Formula; Space group; Theory; Remark; Result; measured
Cu-Ga compound Cu8Ga; I4/mmm; r2SCAN; -; "density 9.074 g/cm^3; mean nearest-neighbour (NN) spacing 2.526 Å; cell parameter a 7.623 Å; unit-cell parameter c 3.641 Å; average nearest-neighbor distance at the 12-coordinate Cu site 2.551 Å"; -
lutetium niobate (LuNbO4); C2/m; r2SCAN; -; "density 6.213 g/cm^3; mean nearest-neighbour (NN) spacing 1.960 Å; cell parameter a 13.28 Å; unit-cell parameter b 3.954 Å; unit-cell parameter c 7.048 Å; cell angle beta (conventional cell) 106.6 deg"; -
Zr-Mo compound ZrMo5; Cmmm; r2SCAN; -; "density 9.603 g/cm^3; mean nearest-neighbour (NN) spacing 2.744 Å; cell parameter a 4.515 Å; unit-cell parameter b 9.678 Å; unit-cell parameter c 4.519 Å; average nearest-neighbor distance at the 8-coordinate Zr site 2.805 Å"; -
Cd6SeS3Te2; C2; HSE06; -; "density 5.253 g/cm^3; mean nearest-neighbour (NN) spacing 2.620 Å; cell parameter a 6.170 Å; unit-cell parameter b 18.35 Å; unit-cell parameter c 6.169 Å; cell angle beta (conventional cell) 90.00 deg"; -
S6 Se1 Te1 Zn8; R3m; r2SCAN; -; "density 4.557 g/cm^3; mean nearest-neighbour (NN) spacing 2.361 Å; cell parameter a 3.901 Å; unit-cell parameter c 76.49 Å; average nearest-neighbor distance at the 4-coordinate Zn site 2.392 Å"; -
Mg2Sb2S4BrCl; Cm; HSE06; -; "density 3.789 g/cm^3; mean nearest-neighbour (NN) spacing 2.509 Å; cell parameter a 12.71 Å; unit-cell parameter b 3.793 Å; unit-cell parameter c 9.742 Å; cell angle beta (conventional cell) 91.15 deg"; -
Nb2Mn3Si (niobium manganese silicide); R-3m; r2SCAN; -; "density 7.695 g/cm^3; mean nearest-neighbour (NN) spacing 2.571 Å; cell parameter a 4.881 Å; unit-cell parameter c 11.88 Å; average nearest-neighbor distance at the 6-coordinate Si site 2.431 Å"; -
AuPt2; P-3m1; r2SCAN; -; "density 20.31 g/cm^3; mean nearest-neighbour (NN) spacing 2.806 Å; cell parameter a 2.806 Å; unit-cell parameter c 7.039 Å; average nearest-neighbor distance at the 12-coordinate Au site 2.840 Å"; -
O5 S1 Sb1 Sc1 Zn2; P1; r2SCAN; -; "density 5.460 g/cm^3; mean nearest-neighbour (NN) spacing 2.022 Å; cell parameter a 5.290 Å; unit-cell parameter b 5.488 Å; unit-cell parameter c 5.603 Å; average bond length from O to its 3 closest atoms 2.044 Å"; -
Y-Sc-W compound YScW10; C2/m; r2SCAN; -; "density 16.25 g/cm^3; mean nearest-neighbour (NN) spacing 2.727 Å; cell parameter a 9.026 Å; unit-cell parameter b 9.113 Å; unit-cell parameter c 5.395 Å; cell angle beta (conventional cell) 114.7 deg"; -
Cl4 F2 Rb2 Sn1; C2/m; HSE06; -; "density 3.038 g/cm^3; mean nearest-neighbour (NN) spacing 2.376 Å; cell parameter a 12.30 Å; unit-cell parameter b 7.227 Å; unit-cell parameter c 7.219 Å; cell angle beta (conventional cell) 126.9 deg"; -
antiperovskite Co3InN; -; r2SCAN; -; "density 9.105 g/cm^3; mean nearest-neighbour (NN) spacing 2.068 Å; cell parameter a 3.820 Å; average nearest-neighbor distance at the 2-coordinate Co site 1.910 Å"; a = 3.854 Å (powder diffraction)
Al1 Ge1 Sb1 Se1; P3m1; r2SCAN+D3(BJ); -; "density 4.527 g/cm^3; mean nearest-neighbour (NN) spacing 2.490 Å; cell parameter a 3.935 Å; unit-cell parameter c 8.217 Å; average nearest-neighbor distance at the 4-coordinate Al site 2.473 Å"; -
ScPd6Sb; P4/mmm; r2SCAN; -; "density 10.51 g/cm^3; mean nearest-neighbour (NN) spacing 2.794 Å; cell parameter a 5.625 Å; unit-cell parameter c 4.023 Å; average nearest-neighbor distance at the 12-coordinate Sc site 2.811 Å"; -
ScPtZn2; Fm-3m; r2SCAN; -; "density 10.10 g/cm^3; mean nearest-neighbour (NN) spacing 2.706 Å; cell parameter a 6.248 Å; average nearest-neighbor distance at the 12-coordinate Pt site 2.845 Å"; -
Ba2SrY; Pmmm; PBEsol; -; "density 4.092 g/cm^3; mean nearest-neighbour (NN) spacing 3.901 Å; cell parameter a 4.474 Å; unit-cell parameter b 6.392 Å; unit-cell parameter c 6.402 Å; average nearest-neighbor distance at the 8-coordinate Y site 3.903 Å"; -
Cr-Au compound CrAu3; Pm-3m; r2SCAN; -; "density 15.61 g/cm^3; mean nearest-neighbour (NN) spacing 2.891 Å; cell parameter a 4.089 Å; average nearest-neighbor distance at the 12-coordinate Au site 2.891 Å"; -
Nb-Au compound NbAu3; R-3m; PBEsol; doubtful; density 16.34 g/cm^3; -
LiAuMoO4; I-4; r2SCAN; -; "density 5.566 g/cm^3; mean nearest-neighbour (NN) spacing 1.878 Å; cell parameter a 5.038 Å; unit-cell parameter c 8.554 Å; average nearest-neighbor distance at the 4-coordinate Au site 2.330 Å"; -
Lu2Mn3NiSi4; C222; PBEsol; -; "density 7.874 g/cm^3; mean nearest-neighbour (NN) spacing 2.424 Å; cell parameter a 5.398 Å; unit-cell parameter b 9.925 Å; unit-cell parameter c 5.399 Å; average nearest-neighbor distance at the 5-coordinate Si site 2.319 Å"; -
Be2 S2 Te3 Zn3; R3m; r2SCAN; -; "density 4.837 g/cm^3; mean nearest-neighbour (NN) spacing 2.379 Å; cell parameter a 4.000 Å; unit-cell parameter c 49.14 Å; average nearest-neighbor distance at the 4-coordinate Be site 2.416 Å"; -
Ba1 Br1 Cl1 H1; Pm; r2SCAN; -; "density 3.876 g/cm^3; mean nearest-neighbour (NN) spacing 2.513 Å; cell parameter a 5.329 Å; unit-cell parameter b 5.379 Å; unit-cell parameter c 7.585 Å; cell angle beta (conventional cell) 90.76 deg"; -
Ga4 Ge1 O4; I-4; r2SCAN; -; "density 4.913 g/cm^3; mean nearest-neighbour (NN) spacing 1.960 Å; cell parameter a 7.436 Å; unit-cell parameter c 5.079 Å; average nearest-neighbor distance at the 4-coordinate Ge site 2.328 Å"; -
Ba2CaH6 (barium calcium hydride); P-3m1; r2SCAN; -; "density 3.662 g/cm^3; mean nearest-neighbour (NN) spacing 2.332 Å; cell parameter a 6.181 Å; unit-cell parameter c 4.396 Å; average nearest-neighbor distance at the 6-coordinate Ca site 2.228 Å"; -
NbPdSi; Pnma; PBEsol; -; "density 8.498 g/cm^3; mean nearest-neighbour (NN) spacing 2.496 Å; cell parameter a 6.404 Å; unit-cell parameter b 3.744 Å; unit-cell parameter c 7.414 Å; average nearest-neighbor distance at the 15-coordinate Nb site 2.956 Å"; a = 6.43, b = 3.767, c = 7.444 Å (Guinier powder X-ray diffraction, on the paper's own axes)
Pt2 S3 Se1; Pm; r2SCAN+rVV10; -; "density 8.083 g/cm^3; mean nearest-neighbour (NN) spacing 2.406 Å; cell parameter a 5.194 Å; unit-cell parameter b 3.592 Å; unit-cell parameter c 6.224 Å; cell angle beta (conventional cell) 90.10 deg"; -
Cd1 F6 He2 Ti1; Fm-3m; r2SCAN; -; "density 3.429 g/cm^3; mean nearest-neighbour (NN) spacing 2.110 Å; cell parameter a 8.177 Å; average nearest-neighbor distance at the 6-coordinate Cd site 2.219 Å"; -
Rb2CuAuC4 (rubidium copper gold carbide); Pmmm; HSE06; -; "density 3.692 g/cm^3; mean nearest-neighbour (NN) spacing 1.927 Å; cell parameter a 4.937 Å; unit-cell parameter b 5.176 Å; unit-cell parameter c 8.438 Å; average bond length from Cu to its 2 closest atoms 1.848 Å"; -
SrHfIrAl; F-43m; r2SCAN; -; "density 10.53 g/cm^3; mean nearest-neighbour (NN) spacing 2.919 Å; cell parameter a 6.740 Å; average nearest-neighbor distance at the 8-coordinate Sr site 2.919 Å"; -
Cu-Al compound Cu2Al; Cmmm; r2SCAN; -; "density 6.900 g/cm^3; mean nearest-neighbour (NN) spacing 2.528 Å; cell parameter a 3.820 Å; unit-cell parameter b 11.50 Å; unit-cell parameter c 3.376 Å; average nearest-neighbor distance at the 12-coordinate Cu site 2.601 Å"; -
ZrMo2C (zirconium molybdenum carbide); Cmmm; r2SCAN; -; "density 8.184 g/cm^3; mean nearest-neighbour (NN) spacing 2.165 Å; cell parameter a 4.651 Å; unit-cell parameter b 8.383 Å; unit-cell parameter c 3.072 Å; average nearest-neighbor distance at the 2-coordinate Mo site 2.111 Å"; -
Ge1 I2 Si1 Te2; P-1; r2SCAN+D3(BJ); -; "density 4.656 g/cm^3; mean nearest-neighbour (NN) spacing 2.464 Å; cell parameter a 7.802 Å; unit-cell parameter b 7.919 Å; unit-cell parameter c 8.077 Å; average bond length from Si to its 4 closest atoms 2.466 Å"; -